First-principles data

Ti2AgGa3 intermetallic (Imm2) by r2SCAN meta-GGA -> mean atomic volume 15.9 Å3/atom
Li8P2Se (Immm) by r2SCAN meta-GGA -> mean atomic volume 14.5 Å3/atom
YbRhIn (Pnma) by r2SCAN meta-GGA -> mean atomic volume 21.0 Å3/atom; vs expt.: volume = 20.30 Å³/atom (diffraction)
Y2CuGa intermetallic (P4/mmm) by r2SCAN meta-GGA -> mean atomic volume 21.9 Å3/atom
AgAsO3 (R-3) by r2SCAN meta-GGA -> mean atomic volume 11.9 Å3/atom; vs expt.: AgAsO3 (Pca21): volume = 13.57 Å³/atom (diffraction)
TiMnSn intermetallic (P63/mmc) by r2SCAN meta-GGA -> mean atomic volume 17.6 Å3/atom
radium ruthenium chloride RaRuCl6 (C2/c) by r2SCAN+rVV10 -> mean atomic volume 27.9 Å3/atom
Li4Ca5Pt4 intermetallic (I4/m) by r2SCAN meta-GGA -> mean atomic volume 21.2 Å3/atom
NdHoH2Cl4 (P-6m2) by r2SCAN+rVV10 -> mean atomic volume 20.2 Å3/atom
uranium oxide U3O8 (Cmcm) by r2SCAN+U -> mean atomic volume 15.4 Å3/atom; vs expt.: volume = 15.27 Å³/atom (diffraction)
TlFe(PO4)2 (C2/m) by r2SCAN+U -> mean atomic volume 12.0 Å3/atom
NbPdGe (Pnma) by r2SCAN meta-GGA -> mean atomic volume 15.9 Å3/atom
Ce2ScI6 (C2/m) by r2SCAN+rVV10 -> mean atomic volume 38.8 Å3/atom
YScGa intermetallic (P-62m) by r2SCAN meta-GGA -> mean atomic volume 23.9 Å3/atom
La4CoAl intermetallic (F-43m) by r2SCAN meta-GGA -> mean atomic volume 27.9 Å3/atom
Sc3Mg2Ni3 intermetallic (P63/mcm) by r2SCAN meta-GGA -> mean atomic volume 17.2 Å3/atom